DFT results

a-HfO2 slab with 6.7 surface OH per nm², reaction O-H* + Hf(NMe2)4 → O-Hf(NMe2)3* + HNMe2 (Hf(NMe2)4 = tetrakis(dimethylamido)hafnium) at a full inhibitor layer of (diethylamino)trimethylsilane (bound by SiMe3(NEt2) + H* → SiC3H9* + C4H11N; 2.5 per nm²), less one molecule per cell,, supercell area of 1.19 nm² / HSE06-D3(BJ)//r2SCAN+rVV10 (remark: not checked against measurements; one patch of a glass that a learned potential made) / reaction energy from the separated reactants to the adsorbed products: -1.59 eV
amorphous InGaZnO4, In atom (neighbours O at 2.04, 2.09, 2.12 and 2.23 Å; nearest metal Ga at 2.95 Å; 2.37 Å from the defect) at an O vacancy (charge +1; the missing O was bonded to 1 In, 1 Ga and 1 Zn; nearest metals Ga at 1.7 Å, Zn at 2.1 Å, In at 2.4 Å, Zn at 3.0 Å and Ga at 3.5 Å) / HSE06 on r2SCAN geometries (remark: not checked against measurements; a learned potential made the glass; this method's Ga and In couplings were 30 to 70% too small in two measured radicals; the isotropic part lacks core polarization; this form is never the stable one in HSE06) / ¹¹⁵In isotropic hyperfine coupling constant: 193 MHz / smallest-magnitude principal value of the ¹¹⁵In hyperfine tensor: 176 MHz / intermediate-magnitude principal value of the ¹¹⁵In hyperfine tensor: 180 MHz / principal ¹¹⁵In hyperfine coupling constant of greatest magnitude: 224 MHz
loss of one F atom from adsorbed BH2F to the Mo(110) surface, leaving BH2* and F* / optB88-vdW//rev-vdW-DF2 (remark: the same calculation in rev-vdW-DF2 missed its lab check) / forward activation barrier from the adsorbed reactant: 0.60 eV / apparent activation energy relative to the gas-phase reactant: -1.34 eV
CaAu2 (Imma, #74), a is the shortest and c the longest lattice vector / r2SCAN / a: 4.597 angstrom / b lattice parameter: 7.079 angstrom / lattice parameter c: 8.245 angstrom; vs expt.: a = 4.6, b = 7.085, c = 8.055 Å (diffraction, on the paper's own axes)
wurtzite Al0.75Sc0.25N with Y on 16.7% of the cation sites, (0001) film at +1% biaxial strain, one quasi-random Al28Sc12Y8N48 cell / PBEsol (remark: the same calculation in r2SCAN+rVV10 missed its lab check) / electronic dielectric constant in the basal plane: 5.74 / electronic dielectric constant along [0001]: 6.02
SiMe3F adsorbed on hydroxylated α-Al2O3(0001), with 15.3 bridging OH per nm², coverage 0.73 per nm², intact / HSE06-D3//r2SCAN+rVV10 (remark: not checked against measurements) / adsorption energy, negative when adsorption is favourable: -0.60 eV
cyclo[C(CH2CH)CH(O)CHCHCHCH] adsorbed on Ru(10-11) / optB88-vdW//rev-vdW-DF2 (remark: the same calculation in rev-vdW-DF2 missed its lab check) / formation energy relative to CH4(g), H2O(g) and H2(g): 6.00 eV
amorphous Ga-Zn oxide (Ga:Zn = 1:2), O atom (bonded to 1 Ga and 2 Zn at 1.82 to 1.90 Å), defect-free, quenched sample 2 / r2SCAN (remark: such values missed their lab check; a learned potential made the glass) / ¹⁷O quadrupolar coupling constant C_Q: 5.08 MHz / EFG tensor asymmetry: 0.25
gas-phase ligand exchange between MoBr4 and BH3 to form MoHBr3 and BH2Br / ωB97X-D3(BJ) / d(Mo–H) of the new bond in the first product: 1.65 angstrom / Mayer bond order of the first product's new molybdenum–hydrogen bond: 0.97 / Hirshfeld atomic charge of molybdenum in product 1: 0.47 e / B-Br distance (new bond, second product): 1.89 angstrom / Mayer bond order of the new B-Br bond in the second product: 1.34 / Hirshfeld charge of the boron atom in the second product: 0.15 e
a-SiO2 slab with 4.1 surface OH per nm², reaction [CHO2]* + HfCl4 → Cl* + [CHO2]HfCl3 at a full inhibitor layer of HCOOH (bound by HCOOH + OH* → CHO2* + H2O; 4.1 per nm²), 10 Pa gas pressure, 1.45 nm² cell / transition-state theory on rev-vdW-DF2//r2SCAN+rVV10 (remark: not checked against measurements; one patch of a glass that a learned potential made; the slab has a lower form; with estimated vibrations) / Arrhenius activation energy for desorption of the gaseous product at 250 °C: 0.79 eV / log10 of the desorption rate constant of the gaseous product in s⁻¹ at 250 °C: 11.4
amorphous Ga-Zn oxide (Ga:Zn = 5:1), H atom (neighbours Ga at 1.71 Å (which has 4 O), Ga at 1.84 Å (3 O); nearest O at 2.47 and 2.60 Å) at an O vacancy holding one H (charge 0; as H on metal; the missing O was bonded to 3 Ga; nearest metals Ga at 1.7 Å, Ga at 1.9 Å, Ga at 2.1 Å, Ga at 3.4 Å and Ga at 3.5 Å) / HSE06 on r2SCAN geometries (remark: a learned potential made the glass; it may ionize in a larger cell; this form is never the stable one in HSE06) / local s spin magnetization inside the PAW sphere: 0.038 electrons
CNH adsorbed at the (011) face of IrSi with Si termination (axis convention b < a < c) / r2SCAN+rVV10//rev-vdW-DF2 (remark: the same calculation in rev-vdW-DF2 missed its lab check) / formation energy relative to CH4(g), NH3(g) and H2(g): 1.88 eV
a free-standing (10-10) film of 6 cation layers cut from wurtzite (P63mc) AlN, 2×1 cell, with 1 H2O taken up on each face per 31 Å² cell / r2SCAN on r2SCAN+rVV10 geometries (remark: not checked against measurements) / energy relative to bulk wurtzite (P63mc) and isolated H2O at 0 K: 70.9 meV per cation
clean Si(100)-p(2×2) with buckled dimers, C atom (bonded to O and Mo, and to Si of the surface) of intact adsorbed Mo(CO)6, adsorbed at a surface density of 0.85 × 10¹⁴ per cm² / r2SCAN ΔSCF on r2SCAN+rVV10 geometries (remark: not checked against measurements; at best metastable, as a reacted form is lower; less sure, as electrons probably drifted into a level that the hole pulls down) / core-level C 1s binding-energy shift (relative to C bonded to O and Mo in gaseous hexacarbonylmolybdenum): -2.94 eV / final-state (screening) part of the C 1s shift (relative to C bonded to O and Mo in gaseous hexacarbonylmolybdenum): -2.78 eV
reaction CH3C(CH2)CH2* → tmm* + H* on Al-terminated θ-CuAl2(001), tmm: trimethylenemethane / harmonic transition-state theory on optB88-vdW//rev-vdW-DF2 (remark: the same calculation in rev-vdW-DF2 missed its lab check on barriers) / log₁₀ of the forward rate constant kf (s⁻¹) at 200 °C: 3.6 / log₁₀ of the forward rate constant kf (s⁻¹) at 300 °C: 5.3 / log₁₀ of the forward rate constant kf (s⁻¹) at 400 °C: 6.5 / log10 of the reverse rate constant in s⁻¹ at 300 °C, per site at unit coverages: 2.3
SiO2 on InGaZnO4 (both amorphous), Ga vacancy with added H (charge -2; 2.9 Å into the amorphous InGaZnO4 from the interface; nearest its centre are H at 0.7 Å, O at 1.3 Å and O at 1.7 Å) in a stack / PBEsol on HSE06 geometries (remark: atoms' shifts narrowly missed their lab check; one small model of the interface; includes a wider rearrangement of the stack) / defect-induced initial-state O 1s CLS of a single atom at 1.3 Å from the centre of the defect: -0.09 eV / defect-induced initial-state O 1s CLS of a single atom at 1.7 Å from the centre of the defect: -0.96 eV / defect-induced initial-state Zn 2p CLS of a single atom at 2.3 Å from the centre of the defect: -0.32 eV / defect-induced initial-state O 1s CLS of a single atom at 2.5 Å from the centre of the defect: -0.60 eV / defect-induced initial-state In 3d CLS of a single atom at 2.7 Å from the centre of the defect: 0.09 eV / defect-induced initial-state O 1s CLS of a single atom at 2.7 Å from the centre of the defect: -1.04 eV
gas-phase ligand exchange Rh(C2H4)2Cp + AlH3 → RhH(C2H4)2 + AlH2Cp / PW6B95-D3(BJ)//ωB97X-D3(BJ) (remark: not checked against measurements) / ΔrH(298 K): 73.2 kJ mol⁻¹
clean Ge(001)-2x1, reaction SiH2Cl2(g) → SiHCl2* + H* (dissociative adsorption) at the two atoms of one dimer (bare Ge and bare Ge), surface supercell of 2.56 nm² / HSE06-D3(BJ)//r2SCAN+rVV10 (remark: not checked against measurements) / adsorption energy prior to reaction, negative for binding: -0.59 eV / reaction energy from separated reactants to product: -1.80 eV
the gas-phase ion-pair formation e⁻ + RhF(NH2) → Rh(NH2)⁺ + F⁻ + e⁻ / B2GP-PLYP-D3(BJ)//ωB97X-D3(BJ) (remark: not checked against measurements; a ground state's spin is unsure) / thermochemical threshold at 0 K: 8.33 eV
beta-Si3N4 (P63/m, #176), defect pair of O at the N position and Mg at the Si position, charge +1, spin 1, on the N site with 3 Si at a mean 1.74 Å, about C1 symmetry, nucleus: Si with 4 N at 1.71 to 1.74 Å, 1.74 Å from the atom with the most spin / PBEsol on HSE06 geometries / N↑ − N↓ in the atom's Voronoi cell: 0.003 electrons
gas-phase reaction ScCl2(NEt2) → ScCl2 + NEt2 / a collision-limit estimate on ωB97M-V//PBE0-D3(BJ) (remark: not checked against measurements; unsure, as CCSD(T) disagrees) / upper bound on log10(k∞/s⁻¹) at 200 °C: -20.8 / upper bound on log10(k∞/s⁻¹) at 300 °C: -13.8 / upper bound on log10(k∞/s⁻¹) at 400 °C: -8.8
clean Si0.75Ge0.25(001)-2×1, band of the Si-Si stretch of SiH3 bonded to Si (mixed with the motion of the slab's own bonds; one mode per cell) at the reacting site after the step SiH4(g) → SiH3* + H* (at the two atoms of one dimer (bare Si and bare Si)), simulation cell of 2.4 nm² / rev-vdW-DF2 (remark: not checked against measurements; the product may have lower forms) / IR intensity per cell from the dynamic dipole normal to the surface: 0.2 km/mol
aqueous conversion of C5H2F6O2 (singlet, closed by a hydrogen bond from an acidic OH to another of its oxygens, protonated at carbonyl O) to C5H2F6O2 (singlet, protonated at C), ligand, in any protonation state: hexafluoroacetylacetonate / PBE0-D3(BJ)/SMD//B3LYP-D4 with no outer waters (remark: not checked against measurements) / standard-state Gibbs free energy change (25 °C): 18.6 kJ mol⁻¹
Mo in place of one Cu atom 2.1 Å below the Cu(111) surface / rev-vdW-DF2 / Mo height above the topmost atoms of the clean surface: -1.96 angstrom / Δr(Mo) relative to the lattice site: 0.09 angstrom / minimum Mo–Cu interatomic distance: 2.56 angstrom / Mo Bader charge: 0.50 e / Δr_max (host atoms): 0.12 angstrom